Computed values

We ran r2SCAN+rVV10 on the Mg2GaSbN4 (010) surface (space group Pc, #7) and found that its surface energy is 1.59 J/m².
We ran r²SCAN on titanium oxydifluoride (space group P4/mmm, #123) and found that its energy of formation is -3.46 eV per atom.
When ordered Hg0.25Zn0.75Te (space group I-42m, #121) is calculated with r²SCAN, the energy of formation is -0.47 eV per atom.
We ran r2SCAN+U on ferric phosphate (space group Imma, #74) and found that its energy of formation is -2.18 eV per atom. When FePO4 (heterosite, Pnma) is measured, the formation enthalpy is -299.6 kcal/mol.
When Ti3B4 (space group Immm, #71) is calculated with r²SCAN, the shear modulus is 227 GPa and the Young's modulus is 513 GPa.
When K2HgSnSe4 (space group I-42m, #121) is calculated with HSE06, the calculated least direct gap is 2.44 eV.
When the (201) surface of BaPd2InSn (space group P4/nmm) is calculated with r²SCAN, the work function is 3.28 eV.
We ran HSE06 on ordered Mg0.75Zn0.25Se (space group Pmn21, #31) and found that its volume is 25.6 Å³ per atom.
When BaCu2SnSe4 (space group Ama2) is calculated with derived from AMSET without the carriers' screening of phonons (r2SCAN's bands fitted to HSE06's, with spin-orbit coupling), and from the phonons' Boltzmann equation (r2SCAN+rVV10), the peak figure of merit with electrons at 900 K for the lattice scaled from 300 K is 0.808.
When Hf3N4 (space group Fd-3m) is calculated with DD-r2SCANH with spin-orbit coupling, the calculated band gap is 2.09 eV. Experiment gives Hf3N4 (I-43d) a band gap of 2.05 eV (soft X-ray absorption and emission spectroscopy).
We ran PBEsol, harmonic on ilmenite-type CuVO3 (space group R-3, #148) and found that its lowest optical phonon at Γ (negative if imaginary) by PBEsol is 123 cm⁻¹, its highest phonon at Γ without the LO shift by PBEsol is 693 cm⁻¹, its lowest phonon among the waves that double the cell (negative if imaginary) by PBEsol is 51 cm⁻¹, its most imaginary phonon (negative, or 0 if there is none) by PBEsol is 0 cm⁻¹, its top of the phonon spectrum by PBEsol is 716 cm⁻¹ and its mean phonon frequency by PBEsol is 347 cm⁻¹.
When manganese dioxide (space group P-31m, #162) is calculated with r2SCAN+U, the bulk modulus is 239 GPa. As measured, MnO2 (pyrolusite, P42/mnm) has a bulk modulus of 260 GPa (isothermal).